{"formula": "tetragonal Cs2Ag2TiS4", "sg": "P4_2/mcm", "xc": "optB86b-vdW", "theoretical electronic band gap [eV]": 1.5, "lab value": "band gap = 2.44 eV (optical absorption)"}
{"formula": "NaCl-type ytterbium(II) sulfide", "xc": "PBE0", "theoretical minimum direct band gap [eV]": 1.94}
{"formula": "monoclinic Pb5S2I6", "sg": "C2/m", "xc": "r²SCAN+D3", "theoretical electronic band gap [eV]": 2.1, "lab value": "optical gap = 2.0 eV (approximate value, reflection spectra)"}
{"formula": "monoclinic NaBa2Cu3S5", "sg": "C2/m", "xc": "optB86b-vdW", "V/N [Å³ per atom]": 21, "lab value": "volume = 21.35 Å³/atom (293 K, diffraction)"}
{"formula": "gold (Au)", "xc": "DFT (LDA)", "longitudinal velocity of sound [km/s]": 3.40, "speed of sound (shear) [km/s]": 1.12, "ΘD [K]": 148, "lab value": "longitudinal speed of sound = 3.24 km/s (approximate), transverse speed of sound = 1.2 km/s (polycrystal, 295 K), Debye temperature = 165 K (low-temperature value)"}
{"formula": "tenorite (copper monoxide)", "xc": "DFT (r2SCAN)", "remark": "with HSE06's ε∞", "ω_max(Γ) with LO-TO splitting [1/cm]": 645}
{"formula": "trigonal SrCd2Sb2", "sg": "P-3m1", "case": "r2SCAN+rVV10 optimized structure", "xc": "QSGW with the vertex", "theoretical minimum direct band gap [eV]": 0.79}
{"formula": "CdSc2S4", "sg": "Fd-3m", "xc": "r²SCAN+D3", "ΔEf [eV per atom]": -1.8}
{"formula": "RbCaF3", "sg": "Pm-3m", "xc": "DFT (LDA)", "V/N [Å³ per atom]": 16, "lab value": "volume = 17.56 Å³/atom (diffraction)"}
{"formula": "SiI4", "sg": "Pa-3", "xc": "BLYP", "remark": "it relaxed far from the starting structure", "lattice parameter a [Å]": 22.099, "lab value": "a = 12.01 Å (cubic)"}
{"formula": "rhombohedral elemental antimony", "sg": "R-3m", "xc": "rev-vdW-DF2", "longitudinal velocity of sound [km/s]": 3.37, "speed of sound (shear) [km/s]": 2.02, "ΘD [K]": 201, "lab value": "longitudinal speed of sound = 3140 m/s, or 3.14 km/s (rhombohedral, 293 K), transverse speed of sound = 1800 m/s, or 1.8 km/s (α-As type), Debye temperature = 211 K (rhombohedral, 0 K)"}
{"formula": "tetragonal zinc antimonate (ZnSb2O6)", "sg": "P4_2/mnm", "case": "at the r2SCAN geometry", "xc": "CAM-B3LYP", "theoretical electronic band gap [eV]": 5.8, "lab value": "band gap = 3.35 eV (powder, UV-vis diffuse reflectance)"}
{"formula": "BaFeF4", "sg": "Cmc21", "xc": "HSE06+D3", "spin magnetic moment of Fe [μ_B]": 3.42, "lab value": "ordered moment = 4.2 μB (for Fe)"}
{"formula": "monoclinic LuCd4O(BO3)3", "sg": "Cm", "xc": "r²SCANh", "theoretical electronic band gap [eV]": 3.5}
{"formula": "terbium iron garnet (TbIG)", "xc": "r²SCAN+D4", "remark": "4f moments left out", "spin magnetic moment of Fe [μ_B]": 3.83}
{"formula": "ferroelectric LiNbO3", "sg": "R3c", "xc": "vdW-DF-cx", "lattice parameter a [Å]": 5.147, "c-axis lattice parameter [Å]": 13.856, "lab value": "a = 5.148, c = 13.863 Å (297 K)"}